First-principles data

## t-ZrO₂
PBEsol results
heat of formation: -3.53 eV/atom
experiment: ZrO2 (phase not stated): formation enthalpy = -1080 kJ/mol (298 K)

## tetragonal CaTiO₃ [P4mm]
PBEsol results
ρ: 3.881 g/cm³
average distance from each atom to its closest neighbor: 1.975 Å
length of lattice vector a: 3.813 Å
length of lattice vector c: 4.002 Å
average Ca-site bond length (12 nearest neighbors): 2.767 Å
experiment: CaTiO3 (orthorhombic, Pnma): density = 4.1 g/cm³

## ZnSe, constrained to the ZnS lattice
Stillinger-Weber (force field) results
remark: without LO-TO splitting
highest Γ-point phonon frequency: 382 cm^-1
experiment: unstrained ZnSe (zincblende, F-43m): highest zone-centre phonon = 207 cm⁻¹ (Raman scattering)

## tetragonal CaLaAlO₄ [I4mm]
r²SCAN results
volume: 12.1 Å3/atom

## HfWO5 [Pmn21], +1% biaxial strain in the (010) plane
PBEsol results
length of lattice vector a: 3.873 Å
length of lattice vector b: 3.883 Å
length of lattice vector c: 13.34 Å
ρ: 7.320 g/cm³
average distance from each atom to its closest neighbor: 1.898 Å
minimum first-shell coordination distance d_min of Hf: 1.963 Å

## rhombohedral MoTiSi₂ [R3̄m]
PBEsol results
electronic DOS in a window of about ±0.2 eV centered on the Fermi energy: 0.617 states/eV per atom
avg. Fermi velocity vF: 3.427 10⁵ m/s

## KLiTa2O6 [R3]
GLLB-SC results
directional harmonic mean hole mass ⟨1/mh*⟩⁻¹: 1.885 m0

## AlSe, free-standing 2D crystal, -0.75% uniaxial strain along the shortest lattice vector
r²SCAN results
VBM depth below vacuum: 5.34 eV

## KBBF (KBe2BO3F2) [R32]
GW (G0W0@PBE) results
calculated minimum direct energy gap: 9.029 eV
experiment: optical gap = 8.43 eV (UV absorption edge)

## hexagonal Be [P6₃/mmc]
LDA results
electronic DOS in a window of about ±0.2 eV centered on the Fermi energy: 0.058 states/eV per atom
polarization-averaged intraband plasma energy: 5.652 eV
intraband plasma frequency ωp (E ∥ ab): 6.046 eV
c-axis Drude plasma frequency: 4.766 eV
(ρλ)_avg over directions: 19.29 10⁻¹⁶ Ω m²
product of resistivity and electron mean free path in the ab plane: 17.23 10⁻¹⁶ Ω m²

## Fe2PI [R-3m]
PBEsol results
ρ: 7.270 g/cm³
average distance from each atom to its closest neighbor: 2.369 Å
length of lattice vector a: 3.517 Å
length of lattice vector c: 17.24 Å
average Fe-site bond length (3 nearest neighbors): 2.205 Å

## hexagonal Ta₂NbC₃ [P6̄m2]
PET-OMAD-S (machine-learned potential) results
heat of formation: -0.26 eV/atom